BaSrMnWO₆ in F4̄3m, no. 216 was studied in SevenNet-0 (machine-learned potential), where its volume per atom equals 14.1 Å3/atom.
Within Tersoff (force field), ordered Ge₀.₄Si₀.₆ in Cm, no. 8 is found to have a volume per atom of 21.0 Å3/atom.
ordered WSe₁.₇₅Te₀.₂₅ in P3m1, no. 156 ((0001) in-plane biaxial strain of +2%) was studied in GFN1-xTB (tight binding), where its volume per atom equals 19.5 Å3/atom.
the Ag-Cu-Sn compound Ag₃Cu₃Sn₂ in Pm, no. 6 ((001) in-plane biaxial strain of -1.5%) was studied in revPBE, where its volume per atom equals 17.4 Å3/atom.
Zn₄P₂S in P4/mmm, no. 123 was studied in SevenNet-0 (machine-learned potential), where its volume per atom equals 18.5 Å3/atom.
CoRuNi in P3m1 was studied in DFT-PBEsol, where its volume per atom equals 11.6 Å3/atom.
HfZr₄CN₄ in R3m, no. 160 ((0001) in-plane biaxial strain of +1.5%) was studied in DFT-PBE, where its volume per atom equals 12.5 Å3/atom.
Within PET-OMAD-S (machine-learned potential), Ag2CoAl in P4/mmm is found to have a volume per atom of 14.2 Å3/atom.
Within PET-OMat-S (machine-learned potential), TaCoAl2 in Fmmm (-0.8% uniaxial strain along [010]) is found to have a volume per atom of 14.8 Å3/atom.
Within PET-OMAD-S (machine-learned potential), the Li-Rh-Pt-Bi compound LiRhPtBi in F4̄3m, no. 216 is found to have a volume per atom of 16.1 Å3/atom.
AuCuGa₂O₄ (gold copper gallium oxide) in P6̄m2, no. 187 was studied in PET-OMat-S (machine-learned potential), where its volume per atom equals 12.0 Å3/atom.
TiSnS₄ (titanium tin sulfide) in I4̄, no. 82 (uniaxial strain ε = -3% along [001]) was studied in PET-OMAD-S (machine-learned potential), where its volume per atom equals 25.8 Å3/atom.
As measured, ZrGeO4 (I41/a) has a volume of 10.41 Å³/atom (diffraction). ZrGeO₄ in Cmmm, no. 65 was studied in DFT-PBEsol, where its volume per atom equals 11.1 Å3/atom.
ordered Hf₀.₇₅Zr₀.₂₅O₂ in Amm2, no. 38 ((001) in-plane biaxial strain of +1.5%) was studied in SevenNet-0+D3(BJ) (machine-learned potential), where its volume per atom equals 11.4 Å3/atom.
RuCoNiAl6 in P3m1 was studied in DFT-PBEsol, where its volume per atom equals 15.3 Å3/atom.
Hf₂CN in Pmmn, no. 59 ((100) in-plane biaxial strain of -2.4%) was studied in PET-MAD-S 1.6 (machine-learned potential), where its volume per atom equals 11.7 Å3/atom.